Calculations on B1 Ga1 In2 Sb4 (Pm, no. 6) with PBEsol yield a computed band gap of 0.00 eV. Calculations on Be2SnSiN4 (Aem2) with SevenNet-0+D3(BJ) (machine-learned potential) yield a shear modulus (Hill average) of 107.3 GPa, a Young's modulus (Hill average) of 271.0 GPa, a highest zone-centre vibration of the computed cell of 838.3 cm⁻¹ and an energy relative to the I-4 order of 38.53 meV/atom. With rVV10, we obtain for ordered Sn0.5Ge0.5Se (Pmn21, no. 31) (constrained to the SnGeS2 lattice) a computed band gap of 0.15 eV. Calculations on ordered Mg0.6Zn0.4S (Immm, no. 71) (uniaxial strain ε = -2% along [010]) with mBJ yield a computed band gap of 2.58 eV. Calculations on Ni1 S4 V1 (P-6m2, no. 187) with PET-OMat-S (machine-learned potential) (remark: doubtful: it includes the strain energy of another functional's geometry) yield a formation energy of -0.43 eV/atom. Calculations on C3 Ge1 Pb4 (P-43m, no. 215) (uniaxial strain ε = +0.75% along [110]) with PET-MAD-S 1.6 (machine-learned potential) yield a volume of 22.0 Å³/atom. With PBE+D3, we obtain for ordered Ba0.5Ca0.5F2 (R-3m, no. 166) a hole mass (harmonic mean over directions) of 3.528 m_e. Calculations on Lu1 Te1 (Fm-3m, no. 225) (constrained to the LuSe lattice) with PBE yield a density of states within about 0.2 eV of the Fermi level of 0.407 states/eV per atom, a mean Fermi velocity of 9.892 10⁵ m/s, a shear modulus (Hill average) of 38.80 GPa, a Young's modulus (Hill average) of 107.2 GPa, an elastic constant C11 of 392.4 GPa and an elastic constant C12 of 30.65 GPa. Calculations on Ag2 Ge1 S3 (Cc, no. 9) with optB88-vdW yield a volume of 23.1 Å³/atom. Experiment gives Ag2 Ge1 S3 (Cmc21) a volume of 22.06 Å³/atom (diffraction). Calculations on Sr2ZnN2 (I4/mmm) (+1% biaxial strain in the (001) plane) with PBE yield a volume of 19.7 Å³/atom. In experiments on unstrained Sr2ZnN2 (I4/mmm), the volume is 19.24 Å³/atom (diffraction). Calculations on NaScHf2O6 (Pmm2) with PBEsol yield a volume of 13.4 Å³/atom. Calculations on rutile SnO2 (P42/mnm, no. 136) with HSEsol yield a computed smallest direct gap of 2.909 eV. Experiment gives it a band gap of 3.5 eV (approximate). With PW91, we obtain for NaLiC2 (Imm2) (+3% biaxial strain in the (010) plane) a volume of 16.2 Å³/atom. Calculations on Au3In4Sn2 (P-3m1) (+0.75% uniaxial strain along [0001]) with PET-OMat-S (machine-learned potential) yield a volume of 25.3 Å³/atom. Calculations on Bi1 S2 (Pa-3, no. 205) with LDA (remark: doubtful: it includes the strain energy of another functional's geometry) yield a formation energy of -0.11 eV/atom. Calculations on RuO2 (P42/mnm) with LDA yield a lattice constant a of 4.426 Å, a lattice constant c of 3.074 Å, a density of 7.339 g/cm³ and a mean distance to the nearest neighbour of 1.918 Å. When it is measured, a = 4.51, c = 3.11 Å (tetragonal) and the density is 6.97 g/cm³ (tetragonal, relative density). With GW (G0W0 from PBE), we obtain for PbSnO2 (P4mm) a computed band gap of 0.97 eV. With rev-vdW-DF2, we obtain for ordered W0.5Mo0.5SSe (Pm, no. 6) ((001) plane strained biaxially by -1.5%) (remark: doubtful) an electron effective mass of 0.52 m_e. With PBE, we obtain for 2H-AlN ((10-10) plane strained biaxially by -0.8%) a lowest optical phonon at the zone centre (negative if imaginary) of 235.4 cm⁻¹ and a mean electronic relative permittivity of 4.540. In experiments on unstrained AlN (P63mc), the electronic permittivity is 4.6. Calculations on C1 N4 Nb3 Zr2 (Immm, no. 71) ((001) plane strained biaxially by -3%) with PBE yield a lattice constant a of 3.094 Å, a lattice constant b of 4.345 Å, a lattice constant c of 16.56 Å, a density of 7.893 g/cm³, a mean distance to the nearest neighbour of 2.175 Å and a shortest distance from Zr to its first shell of neighbours of 2.174 Å. Calculations on ordered In0.5Al0.5As0.5Sb0.5 (P3m1, no. 156) (constrained to the InAlPSb lattice) with PBEsol yield an elastic constant C44 of 19.67 GPa, a Poisson's ratio (Hill average) of 0.333, a longitudinal speed of sound in a polycrystal of 4.473 km/s, a transverse speed of sound in a polycrystal of 2.239 km/s and an elastic Debye temperature of 248.6 K. Calculations on Al2 Hf1 O6 Sr1 (R32, no. 155) (at 8 GPa) with PBEsol yield a volume of 9.8 Å³/atom. Calculations on Ce1 F6 Tl3 (Fm-3m, no. 225) (at 0.5 GPa) with PBEsol yield a lattice constant a of 9.610 Å, a density of 6.491 g/cm³, a mean distance to the nearest neighbour of 2.493 Å, a shortest distance from Ce to its first shell of neighbours of 2.219 Å, a longest distance from Ce to its first shell of neighbours of 2.219 Å and a change in volume of -1.533 %. Calculations on Ga2 In1 N3 (I-4m2, no. 119) (uniaxial strain ε = +2% along [001]) with PET-OMat-S (machine-learned potential) yield a volume of 13.2 Å³/atom. With PBEsol, we obtain for La2 Mo1 N2 O2 (P-6m2, no. 187) a density of states within about 0.2 eV of the Fermi level of 0.274 states/eV per atom, a spin polarisation near the Fermi level of -31.37 % and a largest spin moment on one atom of 0.919 μB. With PBEsol, we obtain for Cd4HgSe5 (I-4m2) a volume of 28.4 Å³/atom. Calculations on Co7 Si4 (P-6m2, no. 187) (FM state) with r2SCAN yield a computed band gap of 0.00 eV. With PBEsol, we obtain for C2 Nb2 Ta1 V1 (Cm, no. 8) a density of states within about 0.2 eV of the Fermi level of 0.386 states/eV per atom. Calculations on Cr3 Hf2 N6 Zr1 (Amm2, no. 38) (under +1.5% shear between [010] and [100]) with PBEsol yield a density of states within about 0.4 eV of the Fermi level of 0.341 states/eV per atom, a spin polarisation near the Fermi level of 6.15 %, a largest spin moment on one atom of 2.548 μB, an energy relative to the unstrained cell of 0.953 meV/atom and a shear stress of 2.014 GPa. With PBE+U, we obtain for K4MoPtF12 (R-3m) a computed band gap of 1.93 eV. Calculations on L12 ScIn3 ((111) plane strained biaxially by -1.5%) with PBEsol yield a volume of 21.7 Å³/atom. As measured, unstrained ScIn3 (Pm-3m) has a volume of 22.18 Å³/atom (diffraction). Calculations on MgSnO2 (Imma) (-1.2% uniaxial strain along [010]) with PBE+D3(BJ) yield an energy relative to the unstrained cell of 1.629 meV/atom and a uniaxial stress, positive in tension of -2.604 GPa.